compound & space group & case & expt. & method & atomic volume [Å3/atom] \\
\hline
Hf2InC & R-3m & - & - & PET-MAD-S 1.6 (machine-learned potential) & 17.4 \\
BaSrHgSn & P4/mmm & 1 + 1 superlattice & - & DFT-PBEsol & 33.5 \\
Al$_{3}$CuPt$_{4}$ & No. 47 & - & - & DFT-PBEsol & 14.0 \\
Zr4C & Pm-3m & - & - & DFT-r2SCAN & 19.8 \\
Pd$_{2}$CaGeSi & No. 107 & - & - & DFT-HSE06 & 18.1 \\
Ta$_{4}$Zr$_{2}$TiHfGe$_{4}$ & No. 99 & 1 + 1 superlattice & - & DFT-r2SCAN & 18.2 \\
NiPtFe & No. 187 & - & - & EAM (force field) & 11.7 \\
CoVGe$_{2}$ & No. 129 & - & - & GAM & 13.1 \\
Hf3Ti3Al2 & P21/m & 2 + 2 superlattice & - & MACE-MPA-0 (machine-learned potential) & 18.6 \\
CdMgTeSe & No. 99 & 4 + 4 superlattice & - & DFT-PBEsol & 24.1 \\
L11 PtAg & R-3m & - & - & DFT-PBEsol & 15.6 \\
VZn$_{2}$Se$_{2}$S$_{2}$ & No. 81 & 2 + 2 superlattice & - & SevenNet-l3i5 (machine-learned potential) & 23.2 \\
MgTiO$_{3}$ (magnesium titanate) & No. 63 & - & MgTiO3 (R-3): volume = 10.25 Å³/atom (diffraction) & rigid-ion Morse (force field) & 10.1 \\
HfFeIrAl & F-43m & - & - & PET-OMat-S (machine-learned potential) & 14.7 \\
Cd$_{2}$SrBaSb$_{4}$ & No. 99 & 3 + 3 superlattice & - & SG4 & 29.2 \\
HfZrNi2Ge4 & P4mm & - & - & DFT-PBEsol & 15.6 \\
WC$_{2}$ & No. 166 & - & - & DFT-HSE06 & 8.4 \\
AuCuRb$_{2}$C$_{4}$ & No. 123 & 2 + 2 superlattice & - & DFT-PBEsol & 25.1 \\
Li$_{2}$GeTe$_{3}$ & No. 44 & - & - & DFT-r2SCAN & 30.4 \\
InAlAg$_{2}$La & No. 107 & 1 + 1 superlattice & - & DFT-r2SCAN & 23.0 \\
GaAl & No. 12 & 4 + 4 superlattice & - & DFT-r2SCAN & 17.7 \\
tetragonal yttrium dicarbide & - & - & volume = 13.95 Å³/atom (diffraction) & DFT (LDA) & 13.0 \\
FeWLa & No. 74 & - & - & SevenNet-0 (machine-learned potential) & 19.5 \\
Pd$_{2}$V & No. 71 & - & volume = 14.18 Å³/atom (diffraction) & DFT-PBEsol & 13.9 \\